Calculated properties

crystal	symmetry	system	method	remark	result	observed
tetragonal CaMg2H6	P4/mmm	(110) in-plane biaxial strain of +1.6%	DFT-HSE06	-	calculated band gap 3.47 eV	-
thortveitite-type Sc2Ge2O7	C2/m	+3% biaxial strain in the (100) plane	optB88-vdW	-	strain energy 13.14 meV per atom; mean in-plane stress (negative in compression) 5.374 GPa	-
orthorhombic V2SnWS8	Pmm2	-	r²SCAN+D3(BJ)	without LO-TO splitting	highest phonon wavenumber at q = 0 (without LO–TO splitting) 405 cm-1	-
BaAl2PbO6	R-3	-	DFT-HSE06	-	formation energy -2.35 eV atom⁻¹	-
trigonal Au2CrO2	P-3m1	+1% biaxial strain parallel to (0001), zero out-of-plane strain	DFT-r2SCAN	without LO-TO splitting	highest phonon wavenumber at q = 0 (without LO–TO splitting) 563 cm-1	-
orthorhombic TiCuZnCd	Pmmm	-	DFT-HSE06	-	bulk elastic modulus 102 GPa	-
cubic Na3AgF3Br	Pm-3m	-	DFT-HSE06	without LO-TO splitting	highest phonon wavenumber at q = 0 (without LO–TO splitting) 342 cm-1	-
Hg4S3Te	Pmn21	-	PET-OMat-S (machine-learned potential)	-	Hill-averaged shear modulus GH 13.56 GPa; VRH Young's modulus 36.91 GPa; Poisson's ratio (Voigt–Reuss–Hill average) 0.361; isotropic aggregate VP 2.927 km s⁻¹; polycrystalline transverse sound velocity 1.365 km s⁻¹; elastic Debye temperature θD 148.5 K	-
tetragonal Al2SbBi	I-42d	-	MACE-MPA-0 (machine-learned potential)	-	formation energy -0.05 eV atom⁻¹	-
orthorhombic La2NiSn3	Pmm2	-	r²SCAN+rVV10	-	formation energy -0.71 eV atom⁻¹	-
Cd7Sn	Fm-3m	-	HSE12	-	density of states N(E) averaged over approximately EF ± 0.2 eV 0.281 states/eV per atom	-
A15 V3Au	Pm-3n	+2.4% biaxial strain in the (001) plane, other dimensions held	MACE-MPA-0 (machine-learned potential)	-	strain energy 16.59 meV per atom; mean in-plane stress (negative in compression) 7.133 GPa	-
monoclinic K2NaTlI4	P2/m	-	DFT-r2SCAN	-	directionally averaged hole effective mass (harmonic mean) 1.336 mₑ	-
monoclinic NbRh	P2/m	-	DFT-r2SCAN	-	mean atomic volume 15.7 A^3/atom	NbRh (P4/mmm): volume = 15.38 Å³/atom (diffraction)
orthorhombic zirconium monosulfide (ZrS)	Cmcm	-	DFT (LDA)	-	formation energy -1.93 eV atom⁻¹	-
rhombohedral strontium hexafluorotitanate (SrTiF6)	R-3m	-	LDA+U	-	wavenumber of the lowest-lying optical phonon at the Brillouin zone centre (negative if imaginary) -75.80 cm-1	-